Experimentally, HgTe (F-43m) has a shear modulus of 14.7 GPa and a Young's modulus of 39.4 GPa (290 K, Hill average from single-crystal stiffnesses). At the PBEsol level, wurtzite mercury telluride shows a Hill-averaged shear modulus G_H of 13.27 GPa, a Hill-averaged Young's modulus of 36.06 GPa, an elastic stiffness coefficient c11 of 61.57 GPa, an elastic stiffness coefficient c12 of 36.93 GPa, an elastic stiffness coefficient c13 of 28.33 GPa and an elastic stiffness coefficient c33 of 72.76 GPa. According to r2SCAN, CsLiS (P63/mmc) has a Hill-averaged shear modulus G_H of 17.27 GPa, a Hill-averaged Young's modulus of 42.27 GPa, an elastic stiffness coefficient c11 of 49.33 GPa, an elastic stiffness coefficient c12 of 13.91 GPa and an elastic stiffness coefficient c13 of 12.66 GPa. At the PBEsol level, ZnSO4 (F-43m) shows a Hill-averaged shear modulus G_H of 8.30 GPa, a Hill-averaged Young's modulus of 24.06 GPa, an elastic stiffness coefficient c11 of 83.80 GPa, an elastic stiffness coefficient c12 of 75.65 GPa and an elastic stiffness coefficient c44 of 13.31 GPa. At the PBE+D3(BJ) level, Al₂SSe (P3̄m1) (with the lattice vectors of Ga₂SeS) shows a Hill-averaged shear modulus G_H of 21.60 GPa, a Hill-averaged Young's modulus of 53.84 GPa, an elastic stiffness coefficient c11 of 96.27 GPa, an elastic stiffness coefficient c12 of 25.31 GPa and an elastic stiffness coefficient c13 of 13.21 GPa. When Ni (Fm-3m) is measured, the shear modulus is 80 GPa, the Young's modulus is 215 GPa (purity above 98%), the C11 is 248.1 GPa (single crystal, 300 K), the C12 is 154.9 GPa (fcc, 298 K), the C44 is 123 GPa (single crystal, mean of published measurements) and the Poisson's ratio is 0.31 (polycrystal, 295 K). At the PET-OMat-S (machine-learned potential) level, γ-nickel shows a Hill-averaged shear modulus G_H of 93.10 GPa, a Hill-averaged Young's modulus of 242.8 GPa, an elastic stiffness coefficient c11 of 283.5 GPa, an elastic stiffness coefficient c12 of 168.2 GPa, an elastic stiffness coefficient c44 of 128.3 GPa and a Poisson's ratio from the Hill-averaged bulk and shear moduli of 0.304. At the LDA level, GeSi (Imm2) shows a Hill-averaged shear modulus G_H of 61.95 GPa, a Hill-averaged Young's modulus of 149.7 GPa, a Poisson's ratio from the Hill-averaged bulk and shear moduli of 0.208, a Vickers hardness (empirical model) of 9.354 GPa and a polycrystalline longitudinal elastic wave velocity v_l of 6.436 km s⁻¹. According to PET-OMat-S (machine-learned potential), Al₃In₂N₈Y₃ (Pm) has a Hill-averaged shear modulus G_H of 53.09 GPa, a Hill-averaged Young's modulus of 140.1 GPa, a Poisson's ratio from the Hill-averaged bulk and shear moduli of 0.320, a polycrystalline longitudinal elastic wave velocity v_l of 6.341 km s⁻¹, a S-wave velocity of the polycrystalline material of 3.264 km s⁻¹ and an elastic-constant Debye temperature T_D of 447.8 K. According to PET-OMat-S (machine-learned potential), Ca₂FeNbO₆ (Pmm2) has a Hill-averaged shear modulus G_H of 41.67 GPa, a Hill-averaged Young's modulus of 109.0 GPa, a Poisson's ratio from the Hill-averaged bulk and shear moduli of 0.308, a polycrystalline longitudinal elastic wave velocity v_l of 6.010 km s⁻¹, a S-wave velocity of the polycrystalline material of 3.164 km s⁻¹ and an elastic-constant Debye temperature T_D of 448.4 K. When SiC (phase not stated) is measured, the shear modulus is 170 GPa (polycrystal, 298 K). When SiC (α, P63mc) is measured, the Young's modulus is 490 GPa (single crystal, whisker, tensile modulus along whisker axis). According to PET-MAD-S 1.6 (machine-learned potential), wurtzite silicon carbide (initial structure: wurtzite) has a Hill-averaged shear modulus G_H of 171.6 GPa, a Hill-averaged Young's modulus of 402.8 GPa, an elastic stiffness coefficient c11 of 459.7 GPa, an elastic stiffness coefficient c12 of 104.1 GPa, an elastic stiffness coefficient c13 of 55.55 GPa and an elastic stiffness coefficient c33 of 504.5 GPa. At the PET-OMAD-S (machine-learned potential) level, Si5Ge4Sn (R3m) shows a Hill-averaged shear modulus G_H of 36.96 GPa, a Hill-averaged Young's modulus of 94.51 GPa, an elastic stiffness coefficient c11 of 126.8 GPa, an elastic stiffness coefficient c12 of 46.59 GPa, an elastic stiffness coefficient c13 of 39.09 GPa and an elastic stiffness coefficient c33 of 137.4 GPa. At the SevenNet-0 (machine-learned potential) level, AlO₆Pb₂Ta (Fm3̄m) shows a Hill-averaged shear modulus G_H of 81.31 GPa, a Hill-averaged Young's modulus of 211.2 GPa, an elastic stiffness coefficient c11 of 258.4 GPa, an elastic stiffness coefficient c12 of 133.4 GPa, an elastic stiffness coefficient c44 of 96.99 GPa and a Poisson's ratio from the Hill-averaged bulk and shear moduli of 0.299. At the PET-OMat-S (machine-learned potential) level, Ga4AlP2Sb3 (R3m) shows a Hill-averaged shear modulus G_H of 31.41 GPa, a Hill-averaged Young's modulus of 78.65 GPa, an elastic stiffness coefficient c11 of 97.71 GPa, an elastic stiffness coefficient c12 of 33.45 GPa, an elastic stiffness coefficient c13 of 25.00 GPa and an elastic stiffness coefficient c33 of 113.7 GPa.